Calculated properties

At the WC level, α-germanium nitride shows a calculated E_g (direct) of 2.562 eV.
According to PBEsol, SnGeSi2O8 (Pmmm) (+2% biaxial strain in the (001) plane) has a calculated E_g (direct) of 1.582 eV.
According to PBE, yttrium hafnate pyrochlore (uniaxially strained by +1% along [110], zero transverse strain) has a calculated E_g (direct) of 3.318 eV.
At the AM05 level, K4AlTaCl12 (R-3m) (+1.6% isotropic strain within the (10-10) plane) shows a calculated E_g (direct) of 1.180 eV.
According to HSE06@PBE, defect chalcopyrite HgAl2Se4 (-3% isotropic strain within the (110) plane) has a calculated E_g (direct) of 2.217 eV.
In experiments on Si3N4 (cubic spinel, Fd-3m), the band gap is 4.8 eV (powder, soft X-ray absorption and emission spectroscopy). At the HSEsol level, β-silicon nitride (P6_3/m) (relaxed from P63) shows a calculated E_g (direct) of 5.892 eV.
At the HSE06@PBE level, CdSnGe2O7 (C2) (uniaxially strained by +2% along [100], zero transverse strain) shows a calculated E_g (direct) of 3.691 eV.
According to HSE06, Bi3SbTe6 (Pm) (-1.2% uniaxial strain along [100]) has a calculated E_g (direct) of 0.725 eV.